CaRu4Ge4Sb2 (space group I-42m), no spin / r²SCAN / heat of formation: -0.4 eV/atom
monoclinic Li2SO4·H2O (space group P2_1, monoclinic) / GGA-PBE / heat of formation: -1.6 eV/atom; vs experiment: formation enthalpy -1736 kJ/mol for Li2H2SO5 (298.15 K, National Bureau of Standards evaluation of thermochemical measurements)
cubic Ti4Re3Pt intermetallic (space group Im-3m, cubic) / GGA-PBE / heat of formation: -0.6 eV/atom
orthorhombic cesium palladium selenide Cs2Pd3Se4 (space group Fmmm, orthorhombic) / r²SCAN / heat of formation: -0.9 eV/atom